We ran optB86b-vdW on CsMnBr3 (P63/mmc) (remark: in its own antiferromagnetic order) and found that its net magnetic moment μ is 0.00 μB/atom.
We ran BLYP on h-holmium manganite and found that its unit cell dimension a is 6.193 angstrom and its cell parameter along the c axis is 11.576 angstrom. In experiments on it, a = 6.142, c = 11.42 Å (hexagonal).
When α-yttrium trialuminide is calculated with r2SCAN+D4, the unit cell dimension a is 6.259 angstrom and the cell parameter along the c axis is 4.578 angstrom. Experimentally, it has a = 6.276, c = 4.582 Å.
We ran RPBE on nickel and found that its spin magnetic moment of Ni is 0.71 Bohr magnetons. When it is measured, the ordered moment is 0.6 μB (for Ni, reduced to saturation at 0 K).